First-principles data

## GeAs2O7 [P21, No. 4]
HSE06 results
computed bandgap: 4.69 eV

## IrPt6Ge [Fm-3m, No. 225]
r2SCAN results
density: 19.73 g/cc
energy relative to the most stable decomposition products: 85 meV per atom
cohesion energy: 5.71 eV per atom
total DOS at the Fermi energy: 0.88 per eV per atom

## BaO [I41md]
r2SCAN results
density: 6.26 g/cc
energy relative to the most stable decomposition products: 148 meV per atom
cohesion energy: 5.05 eV per atom
experimental value: BaO (Fm-3m): cohesive energy = 984 kJ/mol (heats of formation); BaO (halite, Fm-3m): density = 6.09 g/cm³ (calculated from molar volume)

## LiBa2ScSi2 [P-4m2, No. 115]
r2SCAN results
volume per atom: 28.2 Å3/atom

## AcCo2Si2 [Pnma]
r2SCAN results
shear modulus of elasticity: 54 GPa
Young's modulus of elasticity: 137 GPa

## Cu3Re2O9 [P21/m, No. 11]
r2SCAN results
remark: the magnetic order is undecided
net spin moment: 0.07 μB per atom

## TbPdGa [Pnma, No. 62]
r2SCAN results
density: 9.47 g/cc
energy relative to the most stable decomposition products: -37 meV per atom
total DOS at the Fermi energy: 0.54 per eV per atom

## PtSi2 [Fm-3m], (331) surface
r2SCAN results
workfunction: 4.75 eV

## SrLaPd2As2O2 [P4mm]
r2SCAN results
enthalpy of formation: -1.84 eV per atom

## MgPdTeO6 [P321, No. 150]
r2SCAN results
enthalpy of formation: -1.29 eV per atom

## 2H-VS2 [P63/mmc, No. 194]
r²SCAN+rVV10 results
computed bandgap: 0.12 eV

## CdV2O4(OH)2 [Pnma, No. 62], ion: Cu, by: interstitial, directions: 1
a search for hops corrected in HSE06 (with a learned potential, which alone relaxed some or all structures) results
remark: here with no correction for the supercell's size
Em (Cu_i, lowest-barrier path, HSE06): 0.79 eV

## Ta5Nb4Cd3P6S6(0001) slab [P-62m, No. 189]
r2SCAN results
surface energy: 0.34 J/m^2

## sulvanite-type Cu3VTe4, elements: metals
r²SCAN+rVV10 results
remark: another defect is cheaper
minimum swap energy ΔE_swap over pairs of unlike atoms: 2.24 eV

## PtTi14As7Te14 [R-3, No. 148]
r2SCAN results
bulk modulus: 55 GPa

## In4PbBi3 [I4/mcm, No. 140]
r²SCAN+rVV10 results
volume per atom: 29.1 Å3/atom

## Li11Mg2Ga5Al6O24 [C2/m, No. 12]
r²SCAN0 results
net spin moment: 0.00 μB per atom

## Ti6C5O [P4/mmm, No. 123]
PBEsol results
bulk modulus: 263 GPa

## Gd7HfV7SiO32 [I222, No. 23]
harmonic phonons (r²SCAN, with PBEsol+U's Born charges) results
lowest zone-center optical phonon frequency from r2SCAN (imaginary modes shown as negative): 50 cm-1
highest zone-centre mode frequency from r²SCAN, neglecting LO–TO splitting: 959 cm-1
min. cell-doubling phonon freq. (r2SCAN, imaginary as negative): 36 cm-1
largest imaginary phonon frequency (r2SCAN, given as negative, 0 if none): 0 cm-1
maximum phonon frequency (r2SCAN): 993 cm-1
average phonon frequency ⟨ω⟩ calculated with r2SCAN: 388 cm-1

## Cs2Cu3Au3S4 [P-3m1]
r²SCAN+rVV10 results
volume per atom: 26.7 Å3/atom

## WC-type NbN
PBEsol results
volume per atom: 10.7 Å3/atom
experimental value: volume = 10.44 Å³/atom (diffraction)

## Hf26Nb2Mo4C19N13 [P4/mmm, No. 123]
r2SCAN results
shear modulus of elasticity: 187 GPa
Young's modulus of elasticity: 452 GPa

## CdIn3GeN5 [C2221, No. 20]
the study of doping limits (r²SCAN, against HSE06's band edges) results
p-type pinning level E_pin − E_VBM: 2.02 eV
n-type doping limit below the CBM: -1.92 eV

## Lu4ZrN4 [C2/m, No. 12]
r2SCAN results
density: 10.75 g/cc
energy relative to the most stable decomposition products: 38 meV per atom
cohesion energy: 6.49 eV per atom
total DOS at the Fermi energy: 0.23 per eV per atom